According to r2SCAN with spin–orbit coupling, TiSnO₃ in #11 has a r2SCAN E_g w/ SOC of 2.22 eV. Experimentally, TiSnO3 (R-3) has a band gap of 1.82 eV (powder, diffuse reflectance).

According to r2SCAN with spin–orbit coupling, RbLiBaF₄ in #63 has a r2SCAN E_g w/ SOC of 7.54 eV.

At the r2SCAN with spin–orbit coupling level, YAlTe₃ in #40 shows a r2SCAN E_g w/ SOC of 1.15 eV.

At the r2SCAN with spin–orbit coupling level, Ta2NbO7F in Cmmm shows a r2SCAN E_g w/ SOC of 2.27 eV.

According to r2SCAN with spin–orbit coupling, Ca4BiPO in I4mm has a r2SCAN E_g w/ SOC of 1.02 eV.

According to r2SCAN with spin–orbit coupling, NaTlCdCl₆ in #163 has a r2SCAN E_g w/ SOC of 2.82 eV.

According to r2SCAN with spin–orbit coupling, NaIn(PO₄)F in #15 has a r2SCAN E_g w/ SOC of 4.24 eV.

According to r2SCAN with spin–orbit coupling, C₁₁H₆ClMnO₄S in #2 has a r2SCAN E_g w/ SOC of 2.78 eV.

According to r2SCAN with spin–orbit coupling, ordered Sr₀.₅Ca₀.₅Ga₂O₄ in #44 has a r2SCAN E_g w/ SOC of 3.28 eV.

According to r2SCAN with spin–orbit coupling, C₉H₂₀Cl₂O₄Ti in #2 has a r2SCAN E_g w/ SOC of 2.98 eV.

At the r2SCAN with spin–orbit coupling level, Cu₂ZrSe₂S in #12 shows a r2SCAN E_g w/ SOC of 0.40 eV.

According to r2SCAN with spin–orbit coupling, C2H7NO2S in P21/c has a r2SCAN E_g w/ SOC of 6.27 eV.